[DFT-LDA] rock-salt YSe (#225): electronic density of states near the Fermi level (within about 0.2 eV) = 0.467 states/eV per atom, Fermi velocity averaged over the Fermi surface = 8.938 10⁵ m/s
[SevenNet-0 (machine-learned potential)] Mo: arithmetic mean of the Voigt and Reuss shear moduli = 15.97 GPa, Hill Young's modulus E_H = 46.93 GPa, elastic constant C11 = 321.0 GPa, elastic constant C12 = 217.3 GPa, elastic constant C44 = 5.19 GPa, ν_VRH = 0.469; vs measured: shear modulus = 120 GPa (bcc), Young's modulus = 324 GPa (wire), C11 = 440.8 GPa (bcc, single crystal, 298 K), C12 = 161.6 GPa (298 K, ultrasonic pulse superposition), C44 = 110 GPa (single crystal, 293 K, ultrasonic), Poisson's ratio = 0.293 (bcc)
[MACE-MPA-0 (machine-learned potential)] hexagonal Mo2 N3 W1 (#194), under 7.5 GPa pressure: volume per atom = 9.8 Å^3/atom
[DFT-LDA] cubic Br6 K2 Se1 (#225), under uniaxial strain of -1% in the [110] direction: strain energy = 0.299 meV per atom, uniaxial stress (tension positive) = -0.302 GPa
[GGA-PBE] rhombohedral Ba2 N1 (#166): electronic density of states near the Fermi level (within about 0.2 eV) = 0.605 states/eV per atom, Fermi velocity averaged over the Fermi surface = 2.840 10⁵ m/s, direction-averaged Drude plasma frequency = 2.074 eV, intraband plasma energy for polarisation parallel to the basal plane = 2.478 eV, unscreened plasma frequency along c = 0.793 eV, direction-averaged resistivity scaling figure of merit (ρ_0λ) = 34.45 10⁻¹⁶ Ω m²
[GGA-PBE] Al2 S1 Se1, atomically thin sheet, in-plane ε_xx = ε_yy = -1%: ionization potential = 6.02 eV
[DFT-LDA] monoclinic Si4 Ti3 Zr1 (#6), (001)-plane biaxial strain: +1%, cell clamped out of plane: electronic density of states near the Fermi level (within about 0.2 eV) = 0.303 states/eV per atom, strain energy = 2.873 meV per atom, avg. in-plane stress (+ = tension) = 3.751 GPa
[GGA-PBE] trigonal Mg1 O2 Zn1 (#156), (11-20)-plane biaxial strain: +1.5%, cell clamped out of plane: average nearest-neighbor distance = 2.015 angstrom, shortest O–neighbor distance in the first coordination shell = 2.004 angstrom, maximum distance from O to its first-shell neighbors = 2.030 angstrom
[r²SCAN] orthorhombic Ge1 O6 Si2 (#21): electron effective mass m* = 0.54 m₀
[SevenNet-l3i5 (machine-learned potential)] rhombohedral Au1 Ge2 In2 Pt1 (#166): heat of formation = -0.26 eV per atom
[GGA-PBEsol] cubic Cu (#227): electronic density of states near the Fermi level (within about 0.2 eV) = 0.314 states/eV per atom
[GGA-PBEsol] CsCl-type RuNb: calculated electronic band gap = 0.00 eV